{"formula": "Ti5Mg2", "sg": "C2/m, #12", "case": "under uniaxial strain of +1.5% in the [010] direction", "xc": "MACE-MPA-0 (machine-learned potential)", "atomic volume [A^3/atom]": 18.3}
{"formula": "Ta4VWMn2", "sg": "P4/mmm, #123", "xc": "GAM", "atomic volume [A^3/atom]": 15.4}
{"formula": "TiCo2", "sg": "I41/amd, #141", "xc": "DFT-PBEsol", "atomic volume [A^3/atom]": 11.5, "observed": "TiCo2 (Fd-3m): volume = 12.55 Å³/atom (diffraction)"}
{"formula": "MnFeCo2Ni4", "sg": "Pmm2, #25", "case": "(001) biaxial strain, ε = -3%", "xc": "MEAM (force field)", "atomic volume [A^3/atom]": 11.0}
{"formula": "ordered Na0.5Li0.5TaO3", "sg": "R3, #146", "case": "R3 site ordering, fraction of unlike pairs = 46%", "xc": "DFT-HSE06", "atomic volume [A^3/atom]": 12.1}
{"formula": "fcc Ar", "sg": "Fm-3m", "xc": "HSE06+D3", "atomic volume [A^3/atom]": 43.6}
{"formula": "C4H11NO2", "sg": "P21/c", "case": "at 1.5 GPa", "xc": "CHGNet 0.3.0+D3(BJ) (machine-learned potential)", "atomic volume [A^3/atom]": 6.7, "observed": "C4H11NO2 (P21/c) at ambient pressure: volume = 7.95 Å³/atom (200 K, diffraction)"}
{"formula": "Ba2RuCdO6", "sg": "Fm-3m", "xc": "DFT-PBEsol", "atomic volume [A^3/atom]": 14.0}
{"formula": "ordered In0.75Al0.25As", "sg": "Pm, #6", "case": "P1 site ordering, fraction of unlike pairs = 42%", "xc": "MACE-MPA-0 (machine-learned potential)", "atomic volume [A^3/atom]": 28.0}
{"formula": "HfTaSnTe6", "sg": "P3m1, #156", "case": "under uniaxial strain of +3% in the [11-20] direction", "xc": "r2SCAN+D3(BJ)", "atomic volume [A^3/atom]": 30.6}
{"formula": "Ta10FeCo", "sg": "I4/mmm", "xc": "DFT-PBEsol", "atomic volume [A^3/atom]": 16.3}
{"formula": "Ag7AuGa2Sb", "sg": "Cm, #8", "xc": "DFT-PBEsol", "atomic volume [A^3/atom]": 17.2}
{"formula": "C4H14F2CoN2O6", "sg": "P21/c, #14", "xc": "DFT-r2SCAN", "atomic volume [A^3/atom]": 8.2}
{"formula": "ordered Hf0.5Zr0.5SnS4", "sg": "P2/m, #10", "xc": "SCAN+rVV10", "atomic volume [A^3/atom]": 23.1}
{"formula": "ordered Mg0.4Zn0.6S", "sg": "Imm2, #44", "xc": "DFT-r2SCAN", "atomic volume [A^3/atom]": 20.7}
{"formula": "Cs3SO4F", "sg": "P-43m, #215", "xc": "r2SCAN+rVV10", "atomic volume [A^3/atom]": 22.6}